Simulation summary

## ordered HgTe0.75Se0.25 (P-43m, No. 215)
DFT-LDA results
energy of formation: -0.15 eV per atom

## Al6N5As (Cm, No. 8)
GGA-PBEsol results
volume: 12.0 Å³ per atom

## Na4SnO3 (Cc), -1.6% biaxial strain in the (100) plane
r²SCAN results
hole mass (harmonic mean over directions): 1.977 m_e
energy relative to the unstrained cell: 1.978 meV/atom
mean in-plane stress, positive in tension: -1.254 GPa

## HInO2 (Pmn21), -2.4% biaxial strain in the (001) plane
r²SCAN+D4 results
volume: 9.7 Å³ per atom
lab value: unstrained HInO2 (Pmn21): volume 9.80 Å³/atom (diffraction)

## MgZn2O3 (Imm2), +1.2% uniaxial strain along [001]
HSE06@PBE results
theoretical smallest direct gap: 3.241 eV
lab value: MgZn2O3 (alloy, P63mc): band gap 3.99 eV (film, optical transmission)

## AlBiFe2O6 (R3, No. 146)
GGA-PBEsol results
theoretical band gap: 0.42 eV

## Ag12Sn3Sb (Pmm2, No. 25), ε_[100] = -1.5%, uniaxial
r²SCAN results
longest distance from Ag to its first shell of neighbours: 3.145 Å
mean transverse strain: 0.583 %

## ordered AlP0.5Sb0.5 (R3m, No. 160)
SevenNet-0 (machine-learned potential) results
energy relative to the P-4m2 order: 10.54 meV/atom

## Ge5Si9 (C2, No. 5)
r²SCAN results
volume: 21.0 Å³ per atom

## wurtzite CuI (P63mc, No. 186), ε_[0001] = +2%, uniaxial
GGA-PBE results
remark: without LO-TO splitting
top optical phonon: 128 cm⁻¹
lab value: unstrained CuI (F-43m): highest zone-centre phonon 133 cm⁻¹ (single crystal, 80 K, Raman)

## Cr2Cl5 (C2/c, No. 15)
DFT-LDA results
remark: doubtful: the gap is so narrow that the bands may be inverted
hole mass (harmonic mean over directions): 1.979 m_e

## CrRuPt2Cd2 (R3m, No. 160)
PET-OMat-S (machine-learned potential) results
remark: without LO-TO splitting
top optical phonon: 173 cm⁻¹

## Ti2VS4Se2, sheet, on the lattice of Hf2VS4Se2
GGA-PBE results
density of states within about 0.2 eV of the Fermi level: 0.516 states/eV per atom
spin polarisation near the Fermi level: 88.81 %
largest spin moment on one atom: 1.118 μB

## SnSi3CGe3 (Cm, No. 8), ε_[010] = +0.75%, uniaxial
GGA-PBEsol results
theoretical band gap: 0.00 eV

## TaMoW2 (Pmmm, No. 47)
PET-MAD-S 1.6 (machine-learned potential) results
energy of formation: -0.09 eV per atom

## La2SiGeO7 (Cm, No. 8)
GGA-PBEsol results
volume: 15.1 Å³ per atom

## ordered Ge0.75Sn0.25 (P-4m2, No. 115), biaxial ε∥ = +2%, (100) plane
GGA-PBEsol results
density of states within about 0.2 eV of the Fermi level: 0.089 states/eV per atom

## CaNdV2O5 (P4/mmm), on the lattice of BaNdV2O5
GGA-PBEsol results
remark: doubtful: the cells may be in different spin or electronic states, so their differences needn't come from the stated change
net moment: 0.36 μB per atom

## MnCo (P-6m2, No. 187), with the lattice vectors of TiCo
GGA-PBEsol results
mean distance to the nearest neighbour: 2.489 Å
mean distance from the Mn site to its 6 nearest neighbours: 2.489 Å

## ScCuTe2 (P3m1, No. 156), ε_[11-20] = +1%, uniaxial
GGA-PBE results
lowest optical phonon at the zone centre (negative if imaginary): 65.43 cm⁻¹

## ordered In0.25Ga0.25Al0.5N (Cm, No. 8), ε_[010] = -2.4%, uniaxial
SevenNet-l3i5 (machine-learned potential) results
energy relative to the unstrained cell: 5.352 meV/atom
uniaxial stress, positive in tension: -5.937 GPa

## MgZnAsF (P3m1, No. 156), external pressure of 4 GPa
GGA-PBEsol results
theoretical smallest direct gap: 1.064 eV

## HfVTiO6 (P3m1), at 10 GPa
DFT-LDA results
volume: 9.0 Å³ per atom

## ordered Cd0.5Zn0.5S (P-4m2, No. 115)
MACE-MPA-0+D3(BJ) (machine-learned potential) results
volume: 22.2 Å³ per atom